Simulation summary

lithium scandate (Pnma)
functional: r2SCAN+rVV10
atomic volume: 10.0 Å³ per atom

zinc-blende ZnS (F-43m)
functional: r2SCAN+rVV10
atomic volume: 19.4 Å³ per atom
experimental value: volume 19.78 Å³/atom (diffraction)

LiBa2UO4N (Cmme)
functional: r2SCAN meta-GGA
atomic volume: 16.4 Å³ per atom

MgGa2N2 (R-3m)
functional: HSE06 hybrid DFT
atomic volume: 11.6 Å³ per atom

La4Si3 (I-43d)
functional: HSE06 hybrid DFT
atomic volume: 29.0 Å³ per atom

calcium titanium oxide (Pbcm)
functional: r2SCAN meta-GGA
atomic volume: 11.2 Å³ per atom
experimental value: CaTiO3 (Pnma): volume 11.18 Å³/atom (298 K, diffraction)

BiMgSeI3 (P3m1)
functional: r2SCAN+rVV10
atomic volume: 34.6 Å³ per atom

Mn5SiO12 (Cmmm)
functional: r2SCAN+U
atomic volume: 9.0 Å³ per atom